Cs2Ni3S4 [Fmmm]
functional: PBEsol
calculated band gap: 0.8 eV

La6CoZn2 [P-62m], substitutional gold on the zinc site, 1 in 6
functional: HSE06
density of electronic states g(E) within roughly 0.4 eV on either side of the Fermi level: 0.969 states/eV per atom

HfTa3V8 [P3m1], neutral Ta vacancy (next to 1 Hf, 3 Ta and 12 V), 36-atom cell
functional: r2SCAN
average outward relaxation of the first-neighbor shell around the defect: 0.050 Å
largest displacement of a host atom: 0.089 Å

(001) Nb8Ir surface [Fmmm], 13.7 Å film
functional: r2SCAN
density of electronic states g(E) within roughly 0.2 eV on either side of the Fermi level: 0.902 states/eV per atom

Ge7S3Se4 [Cm], neutral hydrogen interstitial, 42-atom cell, from the pure elements
functional: HSE06
remark: doubtful: it includes the strain energy of another functional's geometry
formation energy E_f: 1.7 eV

Mg5Sc4 [I4/mmm], substitutional indium on the magnesium site (next to 8 Mg and 4 Sc), 10% In
functional: OFR2
density of electronic states g(E) within roughly 0.4 eV on either side of the Fermi level: 0.943 states/eV per atom

Ag2Sn2SiGeSe8 [C2]
functional: r2SCAN
V/N: 29 Å³/atom

Ti10Al3Sb3 [P-62m], neutral antimony monovacancy, 32-atom cell, from the pure elements
functional: r2SCAN+SOC
formation energy E_f: 4.1 eV

(010) Cd3ZnS2Se2 surface [Amm2], 5.3 Å film
functional: LDA
remark: doubtful: it includes the strain energy of another functional's geometry
surface energy per unit area: 0.7 J m⁻²

Pt2AuCu [R-3m]
functional: r2SCAN
density of electronic states g(E) within roughly 0.2 eV on either side of the Fermi level: 0.477 states/eV per atom
mean Fermi speed: 7.300 10⁵ m/s

InAl4PAs4 [R3m], substitutional germanium on the arsenic site (site 3 of 4), 1 in 16
functional: r2SCAN+rVV10
remark: doubtful: the moment doesn't fit the electron count, so bands are partly filled on this k-mesh
calculated largest gap near E_F: 1.049 eV
calculated ε(lowest unoccupied) − ε(highest occupied): 0.000 eV

(11-20) Cd2Zn3S2Te3 surface [R3m], 4.2 Å film
functional: PBEsol
valence band maximum below the vacuum level: 5.6 eV

ReGaSi [P4/nmm]
functional: r2SCAN+rVV10
remark: doubtful: it includes the strain energy of another functional's geometry
formation energy from the elements: -0.4 eV/atom

LaPt4CuGa2 [R-3m]
functional: rev-vdW-DF2
density of electronic states g(E) within roughly 0.2 eV on either side of the Fermi level: 0.406 states/eV per atom

Ba4LiCu2AgAs4 [Cm]
functional: PET-MAD-S 1.6 (machine-learned potential)
Voigt–Reuss–Hill shear modulus: 18.49 GPa
E_Hill: 47.53 GPa
Γ-point frequency of the computational cell's topmost phonon branch: 546.3 1/cm
energy of mixing ΔE_mix (reference states: Ba2LiCuAs2 and Ba2CuAgAs2, both in space group Amm2): -9.767 meV atom⁻¹
Poisson's ratio (Voigt–Reuss–Hill average): 0.285
polycrystalline P-wave velocity: 3.522 km/s

(100) Rh2O3(II)-type Fe2O3 surface [Pbcn], 3.4 Å film
functional: r2SCAN
magnetic moment per atom: 1.7 Bohr magnetons per atom

BaAgI3 [C2/m]
functional: PBEsol
average electron effective mass: 0.28 m_e

HfO2 [P42/nmc], (100) surface, 5.3 Å film
functional: PBEsol
electron affinity: 2.1 eV
lab value: HfO2 (phase not stated): electron affinity 2.5 eV

(10-10) Mg2IrAl3 surface [P6_3/mmc], 9.1 Å film
functional: r2SCAN
surface energy per unit area: 1.0 J m⁻²

SrCaNF [R3m]
functional: PET-MAD-S 1.6 (machine-learned potential)
formation energy from the elements: -2.2 eV/atom

Pt2Ni3CuAl6 [Cm]
functional: r2SCAN
density of electronic states g(E) within roughly 0.4 eV on either side of the Fermi level: 0.299 states/eV per atom

Hf2NbCN2 [I4mm]
functional: PET-OMat-S (machine-learned potential)
remark: without LO-TO splitting
ω_max(Γ): 580 1/cm

β-ZnMoO4, substitutional indium on the zinc site, 1 in 4
functional: HSE06
calculated largest gap near E_F: 3.325 eV
calculated ε(lowest unoccupied) − ε(highest occupied): 0.000 eV
lab value: undoped ZnMoO4 (P2/c): band gap 3.17 eV (powder, diffuse reflectance)

Ag5Cu4 [R3], Au substituting for Ag (site 1 of 3), 5% Au
functional: r2SCAN
cell parameter a: 4.821 Å
lattice parameter c: 19.93 Å
⟨d_NN⟩ (dopant site, 12-fold coordination): 2.776 Å
per-atom volume change ΔV/V_0: 0.108 %

T′-La4Ni3O8
functional: PBEsol+DMFT
maximum long-time d-shell magnetic moment in the paramagnetic phase: 0.479 μB
largest instantaneous d-shell magnetic moment: 1.056 μB

La2Ir2Pt2P3 [I-4m2], neutral platinum monovacancy, 36-atom cell, from the pure elements
functional: PBEsol
remark: doubtful: it relaxed to a cell whose proportions differ from the given one's by over 8%
formation energy E_f: 1.7 eV

MgAuCu2 [P4/mmm], neutral gold monovacancy, 32-atom cell
functional: PBEsol
density of electronic states g(E) within roughly 0.4 eV on either side of the Fermi level: 0.304 states/eV per atom

(001) MgSi2O5 surface [Cmcm], 4.8 Å film
functional: rigid-ion Morse (force field)
surface energy per unit area: 1.1 J m⁻²

Hf2WTiO8 [C2], neutral oxygen monovacancy (next to 1 Hf, 1 Ti and 1 W), 36-atom cell
functional: r2SCAN
density of electronic states g(E) within roughly 0.4 eV on either side of the Fermi level: 0.228 states/eV per atom
spin polarisation in the vicinity of the Fermi level: 77.62 %
total magnetization of the cell: 5.997 μB
largest local magnetic moment (spin contribution): 0.956 μB

NiSiSe [Pca2_1]
functional: HISS
calculated minimum vertical band gap: 1.033 eV
directionally averaged hole effective mass (harmonic mean): 0.291 m_e

Ti3Nb3Al10 [Cmmm]
functional: r2SCAN+SOC
density of electronic states g(E) within roughly 0.4 eV on either side of the Fermi level: 0.483 states/eV per atom

RhPt2 [I41/amd], (101) surface, 7.6 Å film
functional: r2SCAN+SOC
work function φ: 5.4 eV